DFT results

* Co8IrS8 [Fm-3m]: r²SCAN Co 3d partial density of states at the Fermi level per eV per Co atom 0.46, Ir 5d partial density of states at the Fermi level per eV per Ir atom 0.038, S 3p partial density of states at the Fermi level per eV per S atom 0.096
* Sr₂CaAs₂ [Ibam]: r²SCAN+rVV10 shear modulus μ 20.2 GPa, Young's modulus E 51.6 GPa, Poisson's ratio σ 0.28, theoretical density 3.82 g cm⁻³, modulus of hydrostatic compression 38.0 GPa, universal anisotropy index A^U 0.16
* Ti6NiRh5 [Immm]: r²SCAN first-neighbor distance r(Ti–Rh) 2.62 angstrom, first-neighbor distance r(Ti–Ni) 2.65 angstrom
* rutile magnesium fluoride: HSE06 calculated band gap 9.5 eV; vs measured: band gap 12.4 eV (reflectance)